First-principles data

We ran r2SCAN+rVV10 on MnZnF4 (P-1, no. 2) (remark: not the ground state; doubtful: it includes the strain energy of another functional's geometry) and found that its ΔEf is -2.76 eV per atom.

When VCu3 (P63/mmc) is calculated with SOGGA11 (remark: not the ground state), the DOS within ~0.2 eV of EF is 1.012 states/eV per atom, the electron spin polarization in an energy window around EF is 10.54 %, the maximum local spin moment is 1.314 Bohr magnetons and the total energy with respect to the Fm-3m structure is 34.60 meV per atom.

When Au12In3Sn (P4/mmm, no. 123) is calculated with optB88-vdW (remark: doubtful: it includes the strain energy of another functional's geometry), the ΔEf is -0.06 eV per atom.

When C4H9P7 (P21/m, no. 11) is calculated with rVV10, the cell volume per atom is 14.9 Å³ per atom.

We ran MACE-MPA-0 (machine-learned potential) on ScAgLiAl (F-43m, no. 216) and found that its polycrystalline shear modulus in the Voigt-Reuss-Hill approximation is 38.45 GPa, its Hill-averaged Young's modulus is 97.51 GPa, its elastic tensor component C11 is 95.59 GPa, its elastic tensor component C12 is 57.33 GPa, its elastic tensor component C44 is 61.15 GPa and its Poisson's ratio from the Hill-averaged bulk and shear moduli is 0.268.

We ran WC on InWN3 (Pmc21, no. 26) (remark: doubtful: it includes the strain energy of another functional's geometry) and found that its ΔEf is -0.24 eV per atom.

We ran RPA@PBEsol on MnRuGe (P63/mmc, no. 194) (remark: doubtful: it includes the strain energy of another functional's geometry) and found that its ΔEf is -0.17 eV per atom.

We ran DFT-r2SCAN on PdNi3GeSi3 (R3) (+1% uniaxial strain along [11-20]) and found that its DOS within ~0.2 eV of EF is 0.334 states/eV per atom, its energy relative to the unstrained structure is 0.394 meV per atom and its uniaxial normal stress (compression negative) is 0.953 GPa.

We ran DFT-HSE06 on AgCu2AsSe3S (Cm, no. 8) and found that its theoretical minimum direct band gap is 0.586 eV.

We ran MS-B86bl on Co5Ru4Ni (P3m1, no. 156) and found that its DOS within ~0.2 eV of EF is 0.867 states/eV per atom, its electron spin polarization in an energy window around EF is -1.49 % and its maximum local spin moment is 1.622 Bohr magnetons.

We ran DFT-PBEsol on Ti3W2 (R-3m, no. 166) and found that its DOS within ~0.2 eV of EF is 1.242 states/eV per atom.

When Hf3ZrS8 (R-3m) (+3.6% uniaxial strain along [1-100]) is calculated with SCAN0, the theoretical minimum direct band gap is 2.739 eV.

We ran DFT-HSE06 on Sn3HfSSe7 (Cm, no. 8) and found that its theoretical band-gap energy is 0.55 eV.

We ran rMS-RPBEl on ZrNiGe4 (P4/mmm) (+1% biaxial strain in the (001) plane) and found that its DOS within ~0.2 eV of EF is 0.442 states/eV per atom.

We ran DFT-HSE06 on wurtzite ZnTe (P63mc, no. 186) (+2% [11-20] uniaxial strain) and found that its theoretical minimum direct band gap is 2.092 eV, its directionally averaged hole effective mass (harmonic mean) is 0.306 mₑ, its energy relative to the unstrained structure is 1.836 meV per atom and its uniaxial normal stress (compression negative) is 1.242 GPa. In the lab, ZnTe (P63mc) shows a band gap of 2.3 eV (nanostructure, micro-photoluminescence of single nanowires at room temperature). In the lab, unstrained ZnTe (F-43m) shows a hole mass of 0.6 m_e (300 K).

We ran DFT (LDA) on AgZn2GaS4 (Fmm2, no. 42) and found that its theoretical band-gap energy is 1.12 eV.

When SrTaNO2 (Pmc21) (-2% uniaxial strain along [010]) is calculated with DFT-PBEsol, the cell volume per atom is 13.0 Å³ per atom.

When HfCo5 (Cmmm, no. 65) is calculated with PET-OMat-S (machine-learned potential), the ΔEf is -0.12 eV per atom.

We ran DFT-r2SCAN on Heusler NbCo2Al (Fm-3m, no. 225) (-0.5% [001] uniaxial strain) and found that its DOS within ~0.2 eV of EF is 0.212 states/eV per atom, its Fermi-surface average of vF is 4.626 10⁵ m/s, its electron spin polarization in an energy window around EF is 99.98 % and its maximum local spin moment is 1.188 Bohr magnetons. In the lab, unstrained NbCo2Al (Fm-3m) shows an ordered moment of 0.67 μB (for Co).

When Pb2CdS3 (I4/mmm) (+0.5% biaxial strain in the (110) plane) is calculated with DSH, the theoretical band-gap energy is 0.95 eV.

We ran r2SCAN+D3(BJ) on Bi4Sn3O12 (I4/mmm, no. 139) and found that its directionally averaged hole effective mass (harmonic mean) is 1.368 mₑ.

When La3CuPbS7 (P63, no. 173) is calculated with DFT-PBEsol, the ΘD (elastic) is 268.6 K.

We ran DFT-PBEsol on Ag2Al2S3Te (C2) and found that its polycrystalline shear modulus in the Voigt-Reuss-Hill approximation is 18.85 GPa, its Hill-averaged Young's modulus is 51.53 GPa, its Poisson's ratio from the Hill-averaged bulk and shear moduli is 0.367, its vL (polycrystal) is 4.456 km/s and its transverse sound velocity vt of the polycrystalline aggregate is 2.043 km/s.

We ran DFT-HSE06 on Al4CO4 (Cmc21, no. 36) (biaxially strained by -1% in the (001) plane) and found that its theoretical minimum direct band gap is 5.390 eV, its energy relative to the unstrained structure is 2.098 meV per atom and its average in-plane stress (σxx + σyy)/2 (tensile > 0) is -2.656 GPa.